Computed values

r2SCAN predicts that ordered Cd0.2Zn0.8Se (#82) has a formation energy of -0.83 eV/atom. r2SCAN gives L11 PdPt (remark: the magnetic order is undecided) a net magnetic moment of 0.22 μB/atom. r2SCAN predicts that Mg2Al7 (C2/m) has a volume of 17.1 Å³/atom. G0W0@r²SCAN gives Li1 Na3 O5 Te1 (#2) (atoms: as cut) a calculated band gap by G0W0 of 5.63 eV. r2SCAN predicts that CrNiB (Pnma) (no spin) has a formation energy of -0.20 eV/atom. r2SCAN gives Nb3 Pd1 (#223) a density of 9.22 g/cm³, a cohesive energy of 5.99 eV/atom and a states at Fermi level of 1.044 per eV per atom. DD-RSH-CAM predicts that O8 Si1 Sn6 (#186) has a calculated band gap by DD-RSH-CAM of 3.03 eV. HSE06 without dispersion (on r²SCAN+D4's structures) gives 1T-ZrTe2 (P-3m1) (scheme: MBD-FI, parts: layers) an exfoliation energy in HSE06 without a dispersion term of 2.3 meV/Å². r2SCAN predicts that Ti16BC15 (Im-3m) (no spin) has a density of 4.86 g/cm³, a cohesive energy of 7.05 eV/atom and a states at Fermi level of 0.141 per eV per atom. HSE06 predicts that Ge1 O6 V2 (#2) has a formation energy of -2.24 eV/atom. r2SCAN predicts that a (111)-oriented Ir2 N1 Zr4 surface (#227) (remark: on the Zr3N side of (111), O nearest to Zr, H to N) has a barrier to splitting adsorbed H2O in r2SCAN of 0.03 eV and a transition-state energy for splitting H2O in r2SCAN of -0.926 eV. r2SCAN predicts that the (110) surface of ZrAu (P4/mmm) has a work function of 3.77 eV. evGW0 predicts that zinc-blende BP has a calculated band gap of 2.22 eV. When BP (F-43m) is measured, the band gap is 2.0 eV (300 K). HSE06 gives Mg1 O10 P2 Rb2 W1 (#1) a calculated band gap of 4.70 eV. r2SCAN gives a (013)-oriented B4 Mo2 Ti3 W1 surface (#38) a surface energy of 3.36 J/m2. r2SCAN predicts that a He_i center in D03 Ta3W has a binding energy of one added He atom of -3.89 eV, a volume that one added He atom takes up of 5.6 Å³ and a change of the cell's net moment with one He atom added of 0.00 μB. r2SCAN gives Ag1 C2 Ga1 Ti4 (#187) a density of 5.89 g/cm³, an energy above competing phases of 50 meV/atom, a cohesive energy of 5.65 eV/atom and a states at Fermi level of 0.47 per eV per atom. r²SCAN+rVV10 gives Bi3 In1 S6 (#11) (non-spin-polarized) a volume of 25.3 Å³/atom. r2SCAN gives a neutral In vacancy in InZr3N2 (P63/mmc) (In-rich) a formation energy of 2.90 eV. r²SCAN+rVV10 gives In1 Lu1 O3 (#185) a density of 8.36 g/cm³, an energy above competing phases of 33 meV/atom and a cohesive energy of 6.04 eV/atom. Measurements on In1 Lu1 O3 (P63cm) find a density of 8.3 g/cm³. the study of a defect (r²SCAN, against HSE06's band edges) gives a Pd_i center in Ba1 O4 Sn3 (#190) a defect's formation energy in mid-gap, under the growth that favours it of 1.33 eV and an interstitial's formation energy in mid-gap, from its element of 0.32 eV. r²SCAN+U gives Br1 Cu8 F31 Sr8 (#8) a volume of 14.4 Å³/atom. HSE06 gives Bi1 Cu4 O32 Rh3 S8 (#12) a volume of 13.9 Å³/atom. r²SCAN+rVV10 gives Ca1 H1 I1 Se1 (#186) a net magnetic moment of 0.00 μB/atom. r2SCAN gives the (111) surface of Pd4AuB (C2/c) a work function of 4.60 eV. r2SCAN gives Ge1 O6 Te1 Tl2 (#146) an electronic permittivity by r2SCAN of 4.28. PBEsol gives Ti2CSb (P63/mmc) a shear modulus of 61 GPa and a Young's modulus of 162 GPa. PET-MAD, by classical dynamics at 300 K gives Zr5CN4 (R-3m) (temperature: 1600) a linear thermal expansion at 300 K in dynamics under a universal potential of 8.4 10⁻⁶/K. r2SCAN predicts that Be1 Cu2 Pt2 (#139) has a bulk modulus of 207 GPa. HSE06 predicts that Ge1 O6 Si2 (#5) has a calculated band gap of 6.81 eV. r2SCAN predicts that ordered Mg0.5Zn0.5Se (#31) has a binding energy of a hydrogen-like donor of 40.4 meV, an orbital radius of a hydrogen-like donor of 22.2 Å and a static permittivity that screens a point charge of 8.0. r2SCAN predicts that LaAg4Zn2 (I4/mmm) has a volume of 19.1 Å³/atom.